{"compound": "c-titanium disulphide", "system": "+0.75% biaxial strain in the (001) plane", "method": "DFT (PBE)", "energy relative to the unstrained structure [meV per atom]": 0.366, "mean biaxial stress (tension positive) [GPa]": 0.581}
{"compound": "ZnSe (zinc monoselenide)", "system": "-2% biaxial strain in the (001) plane", "method": "DFT (PBEsol)", "remark": "without LO-TO splitting", "maximum zone-center phonon frequency (no LO-TO splitting) [cm^-1]": 217, "expt.": "unstrained ZnSe (zinc blende, F-43m): highest zone-centre phonon 205 cm⁻¹ (powder, 300 K, Raman scattering)"}
{"compound": "Li3In", "space_group": "Fm-3m", "system": "+3% uniaxial strain along [110]", "method": "WC", "N(E) within ~0.2 eV of E_F [states/eV per atom]": 0.407, "average Fermi velocity [10⁵ m/s]": 8.301}
{"compound": "hexagonal MoTaS2Se2", "space_group": "P-6m2", "system": "+2.4% biaxial strain in the (0001) plane", "method": "PBE+D3(BJ)", "remark": "without LO-TO splitting", "maximum zone-center phonon frequency (no LO-TO splitting) [cm^-1]": 383}
{"compound": "monoclinic Ge3SiO8", "space_group": "P2/m", "method": "PBE0@PBE", "calculated lowest direct band-gap energy E_dir [eV]": 5.002}
{"compound": "hexagonal AuCsO2", "space_group": "P63/mmc", "method": "WC", "N(E) within ~0.2 eV of E_F [states/eV per atom]": 0.432}
{"compound": "Hf2N2O", "space_group": "Cmc21", "system": "on the lattice of Ti2N2O", "method": "DFT (PBEsol)", "modulus of rigidity (Hill average) [GPa]": 34.42, "E_VRH [GPa]": 96.64, "ν_H": 0.404, "polycrystalline longitudinal elastic wave velocity v_l [km/s]": 5.110, "v_t (polycrystal) [km/s]": 2.050, "Debye temperature derived from elastic moduli [K]": 272.9}
{"compound": "rhombohedral HfTiCN", "space_group": "R3m", "method": "PET-OMat-S (machine-learned potential)", "mean atomic volume [Å3/atom]": 11.1}
{"compound": "orthorhombic WTiSi4", "space_group": "F222", "method": "PET-OMat-S (machine-learned potential)", "modulus of rigidity (Hill average) [GPa]": 125.4, "E_VRH [GPa]": 305.0}
{"compound": "hexagonal NiMnGe", "space_group": "P63/mmc", "system": "-3% biaxial strain in the (0001) plane, other dimensions held", "method": "DFT-LDA", "magnetization M [μ_B/atom]": 0.81}
{"compound": "orthorhombic MoW2Si6", "space_group": "C222", "system": "-2% biaxial strain in the (001) plane", "method": "PET-OMat-S (machine-learned potential)", "mean atomic volume [Å3/atom]": 13.3}
{"compound": "BaSrSb4O12", "space_group": "P2/m", "method": "DFT (PBEsol)", "remark": "doubtful", "orientationally averaged effective hole mass (harmonic average) [m0]": 4.572}
{"compound": "orthorhombic PbCsClI2", "space_group": "Pmmm", "system": "at 1 GPa", "method": "DFT (PBE)", "a-axis length [angstrom]": 4.560, "cell length b [angstrom]": 5.590, "c lattice constant [angstrom]": 8.431, "ρ [g/cm^3]": 4.863, "mean NN distance [angstrom]": 3.233, "shortest Pb–X distance (X in the first shell) [angstrom]": 2.795}
{"compound": "rhombohedral SnCuTeSe", "space_group": "R3m", "method": "PET-OMat-S (machine-learned potential)", "mean atomic volume [Å3/atom]": 23.6}
{"compound": "tetragonal SrHfO3 (strontium hafnium oxide)", "space_group": "P4/mbm", "method": "HSE06@PBE", "calculated lowest direct band-gap energy E_dir [eV]": 5.672, "expt.": "SrHfO3 (Pnma): band gap 6.1 eV (film, spectroscopic ellipsometry)"}
{"compound": "tetragonal Sc2O2Se", "space_group": "I4/mmm", "method": "DFT (PBE)", "mean atomic volume [Å3/atom]": 15.0}